crystal	symmetry	method	mean atomic volume [Å³/atom]	expt.
Mn2Ni2Al	I4/mmm	r2SCAN+rVV10	12	-
Na2HfF6	Fddd	DFT (r2SCAN)	14	-
Ba3Mn2O8	R-3m	r2SCAN+U	16	volume 15.53 Å³/atom (295 K, diffraction)
NaAg2F6	P1	hybrid DFT (HSE06)	16	-
Na6Pb3P4S16	R3m	DFT (r2SCAN)	23	volume 23.25 Å³/atom (293 K, diffraction)
Li2MgBr4	Cmmm	DFT (PBE)	24	-
CsCuBeS2	Cmme	DFT (r2SCAN)	22	-
MgOs2O6	P21/c	DFT (r2SCAN)	11	-
Mn2Rh3Sb	P-3m1	r2SCAN+rVV10	15	-
Li2CdGe	R-3m	DFT (r2SCAN)	17	-
Ni3B2	Fm-3m	DFT (r2SCAN)	8	-
CoCrO3(PO4)	P21	r2SCAN+U	14	-
Na2FeO3	C2/c	DFT (r2SCAN)	13	-
KTaS3	P21	r2SCAN+rVV10	25	-
BaAg2SnSe4	I222	r2SCAN+rVV10	28	volume 27.81 Å³/atom (298 K, diffraction)
Mg2Ag5Ga3	R-3m	DFT (PBE)	18	-